First-principles data

La4RhGe2 (space group I-42d)
functional: r2SCAN meta-GGA
formation enthalpy: -0.84 eV atom⁻¹

PbSiN2 (space group Pna21)
functional: HSE06 hybrid DFT
computed smallest direct band-gap energy E_g,dir: 2.33 eV

monoclinic NaSbS2 (space group C2/c)
functional: HSE06 hybrid DFT
computed energy band gap: 1.20 eV
measured: optical gap = 1.73 eV (at room temperature, by diffuse reflectance, on a powder)

NaCuFe2S4 (space group I-42m)
functional: r2SCAN meta-GGA
maximum on-site magnetic moment: 3.41 μB
net magnetization: 0.00 T